DFT results

Calculations on ZrPtNi4 (F-43m) (at 7.5 GPa) with EAM (force field) yield a cell volume per atom of 12.2 Å³ per atom.
Calculations on barium carbodiimide (BaCN2) (R-3m) with DFT (r2SCAN) yield a cell volume per atom of 20.4 Å³ per atom.
With r²SCAN+SOC, we obtain for BaGa (Cmcm) a cell volume per atom of 34.8 Å³ per atom.
Calculations on Zn4STe3 (Cm) with r²SCAN+SOC yield a cell volume per atom of 26.1 Å³ per atom.
Calculations on In3GaSeS3 (Pm) with hybrid DFT (HSE06) yield a cell volume per atom of 25.8 Å³ per atom.
Calculations on YLuO3 (Pnma) with r²SCAN+D3(BJ) yield a cell volume per atom of 13.4 Å³ per atom.
With r²SCAN+rVV10, we obtain for 2H-stannic sulfide a cell volume per atom of 23.0 Å³ per atom.
When KAgSe (P4/nmm) is measured, the volume is 25.84 Å³/atom (diffraction). Calculations on KAgSe (P4/nmm) with r²SCAN+SOC yield a cell volume per atom of 26.1 Å³ per atom.